Computed values

CoNiAu2Sn4 (C2/m, No. 12), (001) in-plane biaxial strain of -4.5%, no out-of-plane cell relaxation by r²SCAN -> electronic DOS in a window of about ±0.2 eV centered on the Fermi energy 0.398 states/eV per atom, elastic strain energy 73.04 meV per atom, mean biaxial stress (tension positive) -15.08 GPa
YInN2 (P3m1, No. 156) by PBEsol -> polycrystalline transverse sound velocity 3.629 km/s, elastic Debye temperature θD 506.0 K
TiW (Pm-3m, No. 221), -1% (001) biaxial strain by PW91 -> volume 16.0 A^3/atom
ordered In0.5Ga0.5P (P3m1, No. 156), +0.8% (0001) biaxial strain by GFN1-xTB (tight binding) -> lowest optical-branch frequency at the BZ center (negative for an imaginary mode) 54.87 cm-1
PtNi2CuAl2 (P4mm, No. 99) by PET-OMat-S (machine-learned potential) -> lowest optical-branch frequency at the BZ center (negative for an imaginary mode) 105.0 cm-1
Ge2CO6 (C222, No. 21) by MACE-MPA-0 (machine-learned potential) -> volume 13.4 A^3/atom
VReS2Se2 (P3m1, No. 156) by PBE+D3(BJ) -> formation energy per atom -0.57 eV/atom
GaAlO3 (R3c, No. 161), +1.5% (0001) biaxial strain by PBEsol -> a 4.964 angstrom, unit-cell parameter c 13.08 angstrom, crystal density 5.166 g/cm³, mean nearest-neighbour (NN) spacing 1.902 angstrom, minimum first-shell coordination distance d_min of O 1.895 angstrom, maximum first-shell O–neighbour separation r_max 2.109 angstrom
LiFe6SnGe3 (R3m, No. 160), -1.6% (0001) biaxial strain by PBE -> volume 13.5 A^3/atom
sulvanite-type Cu3TaSe4 (P-43m, No. 215), +1.6% [111] uniaxial strain by r²SCAN -> theoretical Eg^dir 2.201 eV
SrIr2 (Fd-3m, No. 227), -3.6% uniaxial deformation along [111], cell otherwise fixed by PBE -> mean nearest-neighbour (NN) spacing 2.826 angstrom, minimum first-shell coordination distance d_min of Sr 3.129 angstrom, maximum first-shell Sr–neighbour separation r_max 3.345 angstrom
beta-SiC, +2% uniaxial deformation along [001], cell otherwise fixed by Tersoff (force field) (remark: without LO-TO splitting) -> highest-frequency Γ mode without LO–TO splitting 977 cm-1; vs measured: unstrained SiC (3C (zinc blende), F-43m): highest zone-centre phonon 797.5 cm⁻¹ (292 K, FTIR reflectance)
Ta2NbC3 (P-62c, No. 190), lattice parameters set to Ta2NbN3 values by PBE -> electronic DOS in a window of about ±0.4 eV centered on the Fermi energy 0.565 states/eV per atom
CuCo2CrO4 (C2/m), -0.5% biaxial strain in the (001) plane by PBEsol -> a 11.42 angstrom, cell parameter along the b axis 2.833 angstrom, unit-cell parameter c 4.938 angstrom, crystal density 6.238 g/cm³, mean nearest-neighbour (NN) spacing 1.876 angstrom, minimum first-shell coordination distance d_min of Cr 1.875 angstrom
InAlAsBi (Pmm2), +1.2% shear strain between [010] and [001] by PBEsol -> mean nearest-neighbour (NN) spacing 2.609 angstrom, minimum first-shell coordination distance d_min of Bi 2.709 angstrom, maximum first-shell Bi–neighbour separation r_max 2.845 angstrom
Mg9Gd2Os4Zn8 (I-42m, No. 121) by PBE+U -> net spin moment 0.65 μ_B/atom
PbSiS3 (R3c, No. 161), +2% [0001] uniaxial strain by WC -> theoretical bandgap energy 1.39 eV
WS2, 2D slab, uniaxially strained by +1% along a shortest lattice vector, transverse dimensions unchanged by GFN1-xTB (tight binding) (remark: without LO-TO splitting) -> highest-frequency Γ mode without LO–TO splitting 447 cm-1
SrFe2HfO6 (R3, No. 146), +2% (0001) biaxial strain by optB88-vdW -> largest local magnetic moment (spin contribution) 3.755 Bohr magnetons
TaHf2C2Si (P3m1, No. 156) by rev-vdW-DF2 (remark: doubtful: it includes the strain energy of another functional's geometry) -> formation energy per atom -0.89 eV/atom
AuAlCr4S8 (F-43m, No. 216) by PBE -> formation energy per atom -0.70 eV/atom
HfO2, sheet, on the lattice of PtO2 by PBE -> mean nearest-neighbour (NN) spacing 2.079 angstrom, thickness between the outermost atoms 2.010 angstrom, avg. NN distance at the Hf site (6 neighbors) 2.079 angstrom
wurtzite InAs (P63mc, No. 186) by LDA (remark: without LO-TO splitting) -> highest-frequency Γ mode without LO–TO splitting 218 cm-1; vs measured: InAs (P63mc): highest zone-centre phonon 217.2 cm⁻¹ (nanostructure, 78 K, Raman scattering)
ordered Ba0.5Ca0.5WO4 (I-4, No. 82), -0.5% (001) biaxial strain by PBEsol -> a 5.418 angstrom, unit-cell parameter c 11.97 angstrom, crystal density 6.362 g/cm³, mean nearest-neighbour (NN) spacing 1.918 angstrom, minimum first-shell coordination distance d_min of W 1.783 angstrom, maximum first-shell W–neighbour separation r_max 1.788 angstrom
TiNiGe (Pnma) by PBEsol -> formation energy per atom -0.75 eV/atom
Rb2Co3SnF12 (R-3m, No. 166) by r²SCAN -> largest local magnetic moment (spin contribution) 2.770 Bohr magnetons
Mn5FeGe2 (Amm2) by LDA (remark: doubtful: it includes the strain energy of another functional's geometry) -> formation energy per atom -0.04 eV/atom
VTiCN (R3m, No. 160), -1.5% [0001] uniaxial strain by LDA -> a 2.936 angstrom, unit-cell parameter c 14.18 angstrom, crystal density 5.874 g/cm³, mean nearest-neighbour (NN) spacing 2.053 angstrom, minimum first-shell coordination distance d_min of C 2.033 angstrom, maximum first-shell C–neighbour separation r_max 2.081 angstrom
ordered Si0.5Sn0.5 (Fmmm, No. 69), -1.2% (010) biaxial strain by PET-OMat-S (machine-learned potential) -> volume 28.8 A^3/atom
ordered Sn1.5Ge0.5SiN4 (Pm, No. 6), (100) in-plane biaxial strain of +1.5%, no out-of-plane cell relaxation by r²SCAN (remark: doubtful) -> mh* (harmonic average over directions) 1.759 m_e
Mn3FeSi4 (R3, No. 146) by revPBE (remark: doubtful: it includes the strain energy of another functional's geometry) -> formation energy per atom -0.41 eV/atom
BaCaH4 (Pmn21) by SevenNet-l3i5 (machine-learned potential) (remark: without LO-TO splitting) -> highest-frequency Γ mode without LO–TO splitting 1038 cm-1